DFT results

We ran DFT-PBE on NiMo2O7 (R-3) and found that its site magnetic moment (max.) is 1.56 μ_B, its magnetization is 0.12 T and its energy change from FM to the most stable non-FM ordering is 0.0 meV per magnetic atom.

We ran DFT-r2SCAN on LiSrNbS4 (I-4) and found that its net magnetization is 0.00 Bohr magnetons per atom.

When TiNbRu2 (Fm-3m) is calculated with DFT-PBE, the ΔHf is -0.47 eV atom⁻¹.

We ran r2SCAN+U on Ce2O3 (P-3m1) and found that its site magnetic moment (max.) is 0.92 μ_B, its magnetization is 0.00 T and its energy change from FM to the most stable non-FM ordering is -2 meV per magnetic atom.

We ran DFT-PBE on Na2CrO4-type LiCoPO4 and found that its mass density is 3.77 g/cc, its ΔE vs. competing phases is 42 meV atom⁻¹ and its cohesive energy is 5.07 eV atom⁻¹.

We ran DFT-r2SCAN on SrPdF4 (P4_2/mmc) and found that its mass density is 4.33 g/cc, its ΔE vs. competing phases is 87 meV atom⁻¹ and its cohesive energy is 4.32 eV atom⁻¹. When SrPdF4 (KBrF4 type, I4/mcm) is measured, the density is 4.97 g/cm³ (pycnometry).

When LaZn4 (Cmcm) (element: Zn) is calculated with DFT-r2SCAN, the binding energy of the most easily removed Zn atom is 0.96 eV, the extraction voltage of the most weakly bound Zn atom is 0.48 V, the decrease in cell volume on removing the least strongly bound Zn atom is 20.3 Å³ and the change in total magnetization of the cell upon extraction of one zinc atom is 0.00 μ_B.

When NaLaS2 (P-3m1) is calculated with DFT-r2SCAN, the atomic volume is 25.9 Å3/atom.

When ScNiPb (P-62m) is calculated with DFT-r2SCAN, the mass density is 9.32 g/cc, the cohesive energy is 4.25 eV atom⁻¹ and the density of states at the Fermi level is 0.29 per eV per atom.

When YIn3Cl6 (P2_1/c) is calculated with DD-r2SCANH with spin-orbit coupling, the theoretical band-gap energy is 4.20 eV.

We ran r2SCAN+U on Rb2CoPtF6 (Fm-3m) and found that its ΔHf is -2.24 eV atom⁻¹.

When NaV3O8 (C2/c) is calculated with r2SCAN+U, the atomic volume is 10.7 Å3/atom. In the lab, NaV3O8 (P21/m) shows a volume of 14.65 Å³/atom (diffraction).

We ran r2SCAN+rVV10 on Cs2SbF5 (Cmcm) and found that its mass density is 4.90 g/cc, its ΔE vs. competing phases is -67 meV atom⁻¹ and its cohesive energy is 3.99 eV atom⁻¹.

When Ba4O3(OH)2 (P-3m1) is calculated with DFT-HSE06, the theoretical minimum direct band gap is 3.81 eV.

We ran r2SCAN+rVV10 on BeP2O4F4 (P41212) and found that its mass density is 2.51 g/cc, its ΔE vs. competing phases is -35 meV atom⁻¹ and its cohesive energy is 5.13 eV atom⁻¹.

We ran HSE06+D3 on BaPbF4 (P4/nmm) and found that its net magnetization is 0.00 Bohr magnetons per atom.

When AgInOCl2 (Pmmn) is calculated with r2SCAN+rVV10, the ΔHf is -1.27 eV atom⁻¹.

We ran DFT-r2SCAN on Bi2O2(NO2)Cl (Cmm2) and found that its net magnetization is 0.00 Bohr magnetons per atom.

When Zr2CCl2 (P-3m1) (no spin) is calculated with r2SCAN+rVV10, the mass density is 4.82 g/cc, the cohesive energy is 6.25 eV atom⁻¹ and the density of states at the Fermi level is 0.281 per eV per atom.

We ran DFT-r2SCAN on V3Re5B4 (P1) and found that its bulk modulus K is 348 GPa.

We ran DFT-r2SCAN on EuNiGe (Pnma) and found that its ΔHf is -0.54 eV atom⁻¹.

When KHf3Te6 (R-3) (non-spin-polarized) is calculated with r2SCAN+rVV10, the mass density is 6.21 g/cc, the cohesive energy is 4.64 eV atom⁻¹ and the density of states at the Fermi level is 0.347 per eV per atom.

We ran DFT-r2SCAN on FeRuAl2 (I4/mmm) and found that its atomic volume is 13.1 Å3/atom.

When Li4CoFe3O8 (R-3m) is calculated with r2SCAN+U, the net magnetization is 0.00 Bohr magnetons per atom.